MACE-MPA-0 (machine-learned potential) predicts that monoclinic Al3BNP3 (Cm) (at 4 GPa) has a lowest optical phonon at the zone centre (negative if imaginary) of 102.1 cm⁻¹.
r2SCAN+D3(BJ) predicts that monoclinic AsOF (P21) has a volume of 16.5 Å³ per atom.
DFT-PBEsol gives trigonal Sn2SiC (P3m1) (uniaxial ε_[0001] = +2%, ε_⊥ = 0) (remark: without LO-TO splitting) a top optical phonon of 512 cm⁻¹.
DFT-r2SCAN gives orthorhombic MgZn3Te3Se (Amm2) a mean electron mass of 0.13 electron masses.
PET-OMat-S (machine-learned potential) predicts that tetragonal Mo-W-Al compound Mo3W2Al (P4/mmm) has a volume of 15.7 Å³ per atom.
DFT-r2SCAN gives Ga2BP3 (Cmc21) (-0.75% uniaxial strain along [010]) (remark: without LO-TO splitting) a top optical phonon of 703 cm⁻¹.
DFT-PBEsol predicts that tetragonal Tl2CdZnF6 (thallium cadmium zinc fluoride) (P4/mmm) (+2.4% (001) biaxial strain, out-of-plane dimension fixed) has a lowest optical phonon at the zone centre (negative if imaginary) of -44.90 cm⁻¹, a mean electronic relative permittivity of 3.319, a long-wavelength refractive index (mean over directions) of 1.822 and a birefringence (extraordinary less ordinary index) of 0.009.
OFR2 predicts that cubic Ru-Ag-Zn-Sn compound RuAgZnSn (F-43m) has a volume of 16.0 Å³ per atom.
DFT-HSE06 predicts that rock-salt YN (Fm-3m) (+1.5% biaxial strain in the (001) plane, other dimensions held) has a theoretical band gap of 1.07 eV. Experiment gives unstrained YN (Fm-3m) a band gap of 1.5 eV.
DFT-HSE06 gives In4GaAl3As8 (P-4m2) a theoretical band gap of 1.26 eV.
DFT-PBEsol predicts that Sc4Ga3N7 (R3m) has an elastic constant C13 of 99.67 GPa, an elastic constant C33 of 442.6 GPa, an elastic constant C44 of 107.3 GPa, a Poisson's ratio (Hill average) of 0.256, a longitudinal speed of sound in a polycrystal of 8.337 km/s and a transverse speed of sound in a polycrystal of 4.774 km/s.
DFT-r2SCAN gives orthorhombic V-W-Ru compound V4WRu (Cmmm) (remark: without LO-TO splitting) a top optical phonon of 341 cm⁻¹.
rVV10 predicts that monoclinic TlNbOBr4 (C2) (+3.6% shear deformation between [010] and [100]) has a lowest optical phonon at the zone centre (negative if imaginary) of 28.29 cm⁻¹.
DFT-PBEsol gives tetragonal Rh-Cu-In compound RhCu2In (P4/mmm) (uniaxial ε_[001] = +2.4%, ε_⊥ = 0) (remark: without LO-TO splitting) a top optical phonon of 222 cm⁻¹.
LDA+SOC predicts that hexagonal Ti-Ag-Ga compound Ti6AgGa (P-6m2) (remark: doubtful: it includes the strain energy of another functional's geometry) has an energy of formation of -0.13 eV per atom.
DFT-r2SCAN gives MgAg3B (P63/mmc) a volume of 15.7 Å³ per atom.
rVV10 gives 1T-TiTe2 (P-3m1) ([1-100] axis strained uniaxially by +0.5%) a volume of 28.0 Å³ per atom. Experiment gives unstrained TiTe2 (P-3m1) a volume of 26.76 Å³/atom (diffraction).
DFT-PBEsol gives rhombohedral Ta-V-Mo compound Ta2V3Mo (R-3m) a resistivity times mean free path, ρλ (in the basal plane) of 21.48 10⁻¹⁶ Ω m², a resistivity times mean free path, ρλ (along c) of 16.44 10⁻¹⁶ Ω m², a Poisson's ratio (Hill average) of 0.338, a longitudinal speed of sound in a polycrystal of 5.463 km/s, a transverse speed of sound in a polycrystal of 2.702 km/s and an elastic Debye temperature of 365.1 K.
HSE12 gives orthorhombic Cs3ClBr2 (Immm) a volume of 47.4 Å³ per atom.
DFT-r2SCAN predicts that Y4HfZrZn6 (C2/m) has an energy of formation of -0.29 eV per atom.
DFT-r2SCAN predicts that Rb2TlPO4 (Imm2) has a mean electron mass of 1.13 electron masses.
M08-HX predicts that monoclinic AlSi3C3N (Pm) (keeping the GaSi3C3N lattice) has a theoretical band gap of 5.98 eV.
DFT-r2SCAN predicts that tetragonal BaGaGeF (P4/nmm) has an energy of formation of -1.85 eV per atom.
PET-OMAD-S (machine-learned potential) predicts that CaSnO3 (R-3) (+2% biaxial strain in the (0001) plane, other dimensions held) has an energy relative to the unstrained cell of 11.24 meV/atom and a mean in-plane stress, positive in tension of 6.478 GPa.
GAM gives orthorhombic Li3TaSe2Te2 (Cmm2) an energy of formation of -0.61 eV per atom.
optB88-vdW predicts that trigonal TaNb2Ru2N5 (tantalum niobium ruthenium nitride) (P3m1) has a volume of 10.8 Å³ per atom.
PET-OMat-S (machine-learned potential) predicts that trigonal Co-Cu-In compound CoCu2In2 (P3m1) has a shear modulus (Hill average) of 29.29 GPa, a Young's modulus (Hill average) of 79.61 GPa, an elastic constant C11 of 132.3 GPa, an elastic constant C12 of 88.28 GPa, an elastic constant C13 of 60.84 GPa and an elastic constant C33 of 163.6 GPa.
rVV10 predicts that monoclinic YAlCl6 (yttrium aluminum chloride) (C2) has a volume of 26.0 Å³ per atom.
PET-MAD-S 1.6 (machine-learned potential) predicts that hexagonal FrLuO2 (francium lutetium oxide) (P63/mmc) has a bulk modulus of 101 GPa.
DFT-HSE06 predicts that rhombohedral Ba-Sr-Pd-Ga compound BaSrPdGa (R3m) (at 2 GPa) has a density of states within about 0.2 eV of the Fermi level of 0.824 states/eV per atom and a mean Fermi velocity of 3.933 10⁵ m/s.
DFT-HSE06 gives TiWGe (P4/nmm) a theoretical band gap of 0.00 eV.
DFT-HSE06 predicts that triclinic Sr2Se3S3 (P1) (remark: doubtful: it includes the strain energy of another functional's geometry) has an energy of mixing from SrSe3 and SrS3 in the Pc structure of 3.765 meV/atom.